compound & space group & system & theory & remark & result & experiment \\
\hline
Rb$_{2}$YScS$_{4}$(11$\bar{2}$0) surface & No. 164 & 9.8 Å slab & r2SCAN meta-GGA & - & surface energy per unit area 0.6 J m-2 & - \\
CoPt(001) surface & No. 129 & 14.4 Å slab & MEAM (force field) & - & surface energy per unit area 2.2 J m-2 & - \\
Rb$_{2}$VCl$_{3}$F(100) surface & No. 71 & 6.3 Å slab & r²SCAN+D3(BJ)-ATM & not the ground state & surface energy per unit area 0.4 J m-2 & - \\
Zr$_{2}$PtGa$_{2}$(100) surface & No. 127 & 9.7 Å slab & HSE06 hybrid DFT & doubtful: it includes the strain energy of another functional's geometry & surface energy per unit area 2.1 J m-2 & - \\
ScPt$_{9}$Sn$_{2}$ & No. 123 & $\mathrm{In_{Sn}}$, substituted fraction x = 1/4 & DFT (PBEsol) & - & DOS near E$_{F}$ (about ±0.4 eV) 0.515 states/eV per atom & - \\
TiNiGe half-Heusler(110) surface & - & 5.9 Å slab & MACE-MPA-0 (machine-learned potential) & - & surface energy per unit area 1.8 J m-2 & - \\
SiSe2 & P21/c & Bi substituting for Se (site 2 of 4), 1 in 16 & HISS & - & calculated electronic gap between occupied and empty levels 1.362 eV; total spin magnetic moment of the cell 1 μB; maximum spin magnetic moment on a single atom 0.338 μB & - \\
FeRh$_{2}$In(110) surface & No. 225 & 8.7 Å slab & HSE06 hybrid DFT & - & workfunction 4.4 eV & - \\
V$_{3}$Pd$_{5}$ & No. 65 & neutral $\mathrm{Pd_{V}}$ (next to 8 Pd and 4 V), 32-atom host supercell, V-rich regime & DFT (PBEsol) & - & defect formation enthalpy ΔH$_{f}$ 0.3 eV & - \\
Hg5Se2Te3 & I-4m2 & (100) surface, 4.5 Å film & r2SCAN meta-GGA & - & surface energy per unit area 0.1 J m-2 & - \\
SrY2Ni4Ga2 & C2/m & (110) surface, 7.6 Å film & r2SCAN meta-GGA & - & surface energy per unit area 1.4 J m-2 & - \\
Ti$_{3}$Si$_{5}$C$_{8}$ & No. 156 & $\mathrm{P_{Si}}$ (site 1 of 5), with 5% phosphorus & r2SCAN meta-GGA & doubtful & maximum spin magnetic moment on a single atom 0.052 μB & - \\
Sr$_{3}$SiO & No. 62 & - & PBE0-1/3 & - & calculated band-gap energy 1.7 eV & optical gap 0.84 eV (from a Tauc plot for a direct gap, at room temperature, by diffuse reflectance, on a pressed powder) \\
Li$_{2}$LaYTe$_{4}$ & No. 10 & $\mathrm{Zn_{Li}}$ (site 2 of 2), substituted fraction x = 1/8 & vdW-DF-cx & doubtful: it includes the strain energy of another functional's geometry & substitution energy E$_{sub}$ 2.3 eV & - \\
Ba$_{2}$Sn$_{3}$O$_{8}$ & No. 12 & - & PBEsol+D3 & - & calculated band-gap energy 2.0 eV & - \\
Sn$_{2}$CN$_{2}$O & No. 56 & $\mathrm{Cl_{O}}$, substituted fraction x = 1/8 & r2SCAN meta-GGA & - & lattice parameter a 5.536 angstrom; b-axis lattice constant 13.65 angstrom; lattice constant c 5.728 angstrom; mean dopant–neighbour distance over the 4 closest atoms 2.833 angstrom; change in average atomic volume 5.415 % & - \\